| formula | space group | theory | hole mass in the heaviest direction [m_e] | hole density of states mass [m_e] | effective density of valence states at 300 K [per cm³] | measured |
|---|---|---|---|---|---|---|
| trigonal CaMg2Bi2 | P-3m1, #164 | HSE06+SOC | 0.43 | 0.21 | 2.4e+18 | hole mass 0.46 m_e (single crystal, density-of-states mass from room-temperature Seebeck and Hall data) |
| BeZnGe2As4 | I-42m | HSE06+SOC | 0.41 | 0.25 | 3.2e+18 | - |
| monoclinic Ru2O5 | C2/c, #15 | HSE06 | 5.1 | 5.4 | 3.2e+20 | - |
| TiNb3S6 | P6322 | HSE06 | 0.24 | 0.15 | 1.5e+18 | - |
| monoclinic VMo2S4 | C2/m, #12 | HSE06 | 3.1 | 2.7 | 1.1e+20 | - |
| tetragonal Ge5Te4Se | I4/mmm, #139 | HSE06+SOC | 0.041 | 0.14 | 1.3e+18 | - |
| monoclinic lithium superoxide | P2_1/c, #14 | HSE06 | 10 | 3.4 | 1.6e+20 | - |
| tetragonal Ca2Sb | I4/mmm, #139 | HSE06 | 1.5 | 2.7 | 1.1e+20 | - |
| rhombohedral Bi3SbTe6 | R-3m, #166 | HSE06+SOC | 0.31 | 0.65 | 1.3e+19 | - |
| stannite copper zinc germanium selenide | I-42m, #121 | HSE06+SOC | 0.73 | 0.54 | 9.8e+18 | - |
| rhombohedral GeAs2Te4 | R-3m, #166 | HSE06+SOC | 0.16 | 0.48 | 8.3e+18 | - |
| monoclinic Ti5S8 | C2/m, #12 | HSE06 | 0.97 | 0.57 | 1.1e+19 | - |